Simulation summary

PET-OMat-S (machine-learned potential) predicts that MgCo6GaC2 (Fm-3m) (-3% uniaxial strain along [111]) has a volume per atom of 10.4 Å³ per atom. DFT (r2SCAN) predicts that V2Sn (I4/mmm) ((001) biaxial strain, ε = +3%) has a volume per atom of 16.2 Å³ per atom. hybrid DFT (HSE06) predicts that CsRbHgTe (F-43m) has a volume per atom of 44.1 Å³ per atom. DFT (PBEsol) predicts that TiNb3Co7Cu (R3m) ([11-20] axis strained uniaxially by -4.5%) has a volume per atom of 12.0 Å³ per atom. WC predicts that H8N2ClF (F-43m) has a volume per atom of 7.4 Å³ per atom. DFT-LDA gives Ruddlesden-Popper Ba2ZrO4 (I4/mmm) ([001] axis strained uniaxially by +1%) a volume per atom of 16.2 Å³ per atom. In the lab, unstrained Ba2ZrO4 (I4/mmm) shows a volume of 17.16 Å³/atom (diffraction). DFT (r2SCAN) predicts that CaZnCdSeO6 (R3) (remark: doubtful: the cells may differ in a second way, such as a distortion that only some of them made, so their differences needn't come from the stated change) has a volume per atom of 11.6 Å³ per atom. DFT (PBEsol) gives Y2AsSb (P3m1) a volume per atom of 26.6 Å³ per atom. DFT (PBEsol) predicts that FeGaAl (I4mm) has a volume per atom of 12.7 Å³ per atom. DFT-LDA predicts that MgC2 (P42/mnm) ((001) biaxial strain, ε = +1.6%) has a volume per atom of 12.5 Å³ per atom. HSE06+D3(BJ) predicts that TaPt3Se8 (C2/m) ([001] axis strained uniaxially by +0.8%) has a volume per atom of 20.3 Å³ per atom. PET-OMat-S (machine-learned potential) gives Pd3Ni3GeSi5 (P4mm) a volume per atom of 13.3 Å³ per atom. hybrid DFT (HSE06) predicts that Zr2AlC MAX phase (P63/mmc) has a volume per atom of 17.2 Å³ per atom. DFT (PBEsol) predicts that V5RuFe4 (P4/mmm) has a volume per atom of 11.8 Å³ per atom. rev-vdW-DF2 gives Hf3S4SeTe (P3m1) a volume per atom of 23.6 Å³ per atom. hybrid DFT (HSE06) predicts that NbRuFeIn (F-43m) (+1.5% biaxial strain in the (001) plane) has a volume per atom of 15.3 Å³ per atom. PET-OMat-S (machine-learned potential) predicts that Mo5Ru3Ni2 (Cm) (under 2.5 GPa) has a volume per atom of 14.1 Å³ per atom. MS-PBEl predicts that rock salt NpSb has a volume per atom of 29.6 Å³ per atom. Experiment gives it a volume of 30.58 Å³/atom (diffraction). DFT (PBEsol) gives Pt7Ni (Fm-3m) a volume per atom of 14.6 Å³ per atom. BEEF-vdW predicts that ScF3 (P63/mmc) has a volume per atom of 10.5 Å³ per atom. Experimentally, ScF3 (Pm-3m) has a volume of 16.15 Å³/atom (300 K, diffraction). DFT-LDA gives HgPd2Ag (Fm-3m) a volume per atom of 15.8 Å³ per atom. DFT (PBEsol) gives ordered Hf0.5Ti0.5ZrCoSi3 (Cm) a volume per atom of 15.1 Å³ per atom. PBEsol+D3(BJ) gives BaCdSbF (P4/nmm) a volume per atom of 23.9 Å³ per atom. In experiments on it, the volume is 25.53 Å³/atom (200 K, diffraction). SOGGA gives Sn6S2PoTe3 (C2/m) a volume per atom of 28.3 Å³ per atom. hybrid DFT (HSE06) gives Pt3Se4 (C2/m) a volume per atom of 20.0 Å³ per atom. DFT-LDA gives NaGaO2 (R-3m) a volume per atom of 11.8 Å³ per atom. In the lab, NaGaO2 (Pna21) shows a volume of 13.12 Å³/atom (diffraction). DFT (r2SCAN) gives NbRu5CoAl5 (I-4m2) a volume per atom of 13.4 Å³ per atom. MACE-MPA-0 (machine-learned potential) predicts that LiSc2BiO6 (R3) (R3 order with 75% unlike pairs) has a volume per atom of 12.5 Å³ per atom. SG4 gives TaWIrPt5 (Amm2) a volume per atom of 15.1 Å³ per atom. DFT (PBEsol) gives Y2TaMoCSi2 (Cm) a volume per atom of 17.7 Å³ per atom. GFN1-xTB (tight binding) predicts that GaIn3N3As (P3m1) has a volume per atom of 18.0 Å³ per atom. DFT (r2SCAN) predicts that LuInAl2O6 (P4/mmm) has a volume per atom of 9.8 Å³ per atom.